Computed values

Crystal	Space group	Case	Functional	Remark	Result	experimental value
beta-tin(II) sulfide	-	-	LDA	-	cell volume per atom 22.7 Å^3/atom	SnS (Pnma): volume 24.19 Å³/atom (diffraction)
Sn2Si4C3Ge3	P3m1	+3.6% biaxial strain in the (0001) plane	LDA	-	density of states N(E) averaged over approximately EF ± 0.4 eV 0.175 states/eV per atom	-
Pb2CoCdO4	P4/mmm	-	PBE	-	density of states N(E) averaged over approximately EF ± 0.2 eV 0.577 states/eV per atom; degree of spin polarisation around EF -60.35 %; highest spin moment of any atom 1.756 μ_B	-
FeOCl-type zirconium nitride bromide	-	-	HSE06@PBE	-	calculated energy band gap 3.11 eV	-
titania-II	Pbcn, no. 60	+0.8% uniaxial strain along [001]	PBEsol	doubtful	me* 1.90 mₑ	unstrained TiO2 (anatase, I41/amd): electron mass 1 m_e (approximate)
CdHgSe2 (cadmium mercury selenide)	P3m1, no. 156	+0.75% uniaxial strain along [1-100]	MS2	-	calculated energy band gap 0.00 eV	-
SbTiNbO6	P-1	-0.5% biaxial strain in the (001) plane	LDA	-	calculated direct gap Eg,dir 2.249 eV	-
Al2PAs	Pm	+1.6% uniaxial strain along [010], other dimensions held	RPBE	-	calculated energy band gap 1.44 eV	-
Sr2CoFeF9	P21	-	r2SCAN	-	highest spin moment of any atom 4.260 μ_B	-
ZrHf2TiS8	C222	+3% uniaxial strain along [001]	PET-OMAD-S (machine-learned potential)	-	cell volume per atom 21.7 Å^3/atom	-
WMoS4	-	sheet, on the lattice of WMoSe4	PBE0@PBE	-	IP 6.15 eV	-
MgCd2ZnS4 (magnesium cadmium zinc sulfide)	Cm, no. 8	-	vdW-DF-C09	-	directionally averaged hole effective mass (harmonic mean) 0.413 mₑ	-